Calculated properties

compound	symmetry	experiment	functional	average volume per atom [A^3/atom]
trigonal Ag3Co(CN)6 (silver hexacyanocobaltate)	P-31m	-	r²SCAN	17.8
orthorhombic WCrCo2B2	Pmn2_1	-	r²SCAN	9.7
orthorhombic ordered Hg0.2Zn0.8Te	Imm2	-	r2SCAN+rVV10	29.3
cubic Nb6NiPd	Pm-3	-	r2SCAN+rVV10	16.7
TlZnS2	P-3m1	-	r2SCAN+rVV10	22.3
LaAcCl4F2	P-6m2	-	r2SCAN+rVV10	24.8
tetragonal Hg2BrF	I4mm	-	r2SCAN+rVV10	25.4
orthorhombic K2Ti3O7	Aem2	-	r2SCAN+rVV10	20.5
monoclinic Ag2InRhF8	P2	-	r2SCAN+rVV10	14.5
rhombohedral Sc2B	R-3m	-	GGA-PBEsol	18.3
monoclinic K3MoN3	C2/m	-	r²SCAN	20.1
cubic ScIr3C	Pm-3m	-	r²SCAN	13.9
tetragonal BaMg2Sb2	I4/mmm	BaMg2Sb2 (P-3m1): volume = 31.92 Å³/atom (diffraction)	r2SCAN+rVV10	30.5
orthorhombic YNi3Be2	Cmmm	-	r2SCAN+rVV10	12.3
trigonal Hg3SiTe2F6	P-3m1	-	r2SCAN+D4	19.5
Ce2RuN3H	Immm	-	r²SCAN	12.2
InGa2P4H3	Cmc21	-	HSE	18.5
hexagonal Zr3P2Te	P6_3/mmc	-	GGA-PBEsol	19.7
BaTi2O5	Cmm2	BaTi2O5 (C2): volume = 12.70 Å³/atom (293 K, diffraction)	r²SCAN	12.4
tetragonal ScAu2Be2	I4/mmm	-	r²SCAN	15.4
cubic TlNdS2	Fd-3m	-	r2SCAN+rVV10	27.4
monoclinic Ca(IO3)2 (calcium iodate)	P2_1	Ca(IO3)2 (P21/c): volume = 15.66 Å³/atom (diffraction)	BEEF-vdW	19.0
alpha-bismuth(III) oxide	P2_1/c	volume = 16.47 Å³/atom (diffraction)	r²SCAN	16.7
rhombohedral Ac2Ni2I	R-3m	-	GGA-PBE	28.9
LuRhC2	Amm2	-	r²SCAN	12.7
hexagonal LaSeF (lanthanum fluoride selenide)	P6_3/mmc	-	r2SCAN+rVV10	20.9
rhombohedral Nb2CBr2	R-3m	-	r2SCAN+rVV10	18.7
tetragonal La3Os4Ge16	I4/mmm	-	r²SCAN	20.2
Cs2AlH5	P4/mmm	-	r²SCAN	19.9
Na4LiAuBi2	P-6m2	-	r²SCAN	26.7
Cs6CdTe4	P63mc	-	r2SCAN+rVV10	49.0
KTaB2O6	Pmn21	-	r²SCAN	13.5